Computed values

formula; space group; case; experimental value; functional; remark; result
VInSe4; P2/m; +3% [001]/[010] shear strain; -; LDA; -; theoretical band gap 0.00 eV
MgZn4O5; R3m; +3% biaxial strain in the (0001) plane; -; GGA-PBE; -; effective mass of electrons 0.16 mₑ
WNbGe2Si2; Cm; (001) biaxial strain, ε = -2%; -; revPBE; -; average DOS within approximately ±0.2 eV of the Fermi level 0.281 states/eV per atom
Co9Fe; P-6m2; -; -; EAM (force field); -; cell volume per atom 11.2 Å³/atom
orthorhombic nickel germanide; -; uniaxial [100] strain of -0.8%; unstrained NiGe (Pnma): volume = 13.40 Å³/atom (diffraction); GGA-PBEsol; -; cell volume per atom 13.1 Å³/atom
K2BrI; P4/mmm; -; -; BLYP; -; lowest zone-center optical phonon frequency (negative if imaginary) 34.72 cm-1
AlScLa2O6; R-3; (0001) biaxial strain, ε = +0.8%; -; GGA-PBEsol; without LO-TO splitting; maximum zone-center phonon frequency (no LO-TO splitting) 706 cm-1
Zn2EuGe2; P4/nmm; (110) biaxial strain, ε = +1.5%; -; GGA-PBEsol; -; strain perpendicular to the (110) plane -0.970 %
MnFe2Co8Ni; Cmm2; -3.6% biaxial strain in the (001) plane; -; SevenNet-l3i5 (machine-learned potential); -; cell volume per atom 11.0 Å³/atom
Sn2GeSi3N8; Pm; -; -; HSE06@PBE; -; theoretical smallest direct gap 3.224 eV
ZnCaO2; P-4m2; -; -; GGA-PBE; without LO-TO splitting; maximum zone-center phonon frequency (no LO-TO splitting) 515 cm-1
SnSiO4; Pmn21; (100) biaxial strain, ε = -0.75%; -; LDA; -; theoretical smallest direct gap 2.006 eV
SrMgS2; P4/mmm; on the lattice of SrMgSe2; -; r²SCAN; -; effective mass of electrons 0.21 mₑ
WHfO5; Pmn21; (010) biaxial strain, ε = -2%; -; RPBE; -; effective mass of electrons 0.87 mₑ
CsCl-type rhodium aluminide; -; -; -; GGA-PBEsol; -; cell volume per atom 13.1 Å³/atom
W3NbSe4Te4; Pm; -; -; PBE+D3(BJ); -; cell volume per atom 22.3 Å³/atom